DFT results

Within rev-vdW-DF2, γ-GaSe [R3m] is found to have a volume of 24.8 Å³ per atom. Experimentally, GaSe (P63/mmc) has a volume of 24.13 Å³/atom (diffraction).
Te incorporated on the As sublattice (site 2 of 2) in ordered AlP₀.₅As₀.₅ [Cm] (1 in 12) was studied in GGA-PBE, where its lattice constant a equals 13.19 Å, its lattice constant b equals 3.981 Å, its lattice constant c equals 6.899 Å, its mean distance from the doped site to its 4 nearest neighbours equals 2.701 Å and its change in volume per atom equals 0.703 %.
Within vdW-DF-C09, the (100) face of PtNiGe [Pmmn] (4.2 Å film) (remark: doubtful) is found to have a density of states within about 0.2 eV of the Fermi level of 0.611 states/eV per atom.
Within DFT-LDA, SnGeSb4Se8 [C2/m] (remark: doubtful: it includes the strain energy of another functional's geometry) is found to have an energy of formation of -0.24 eV per atom.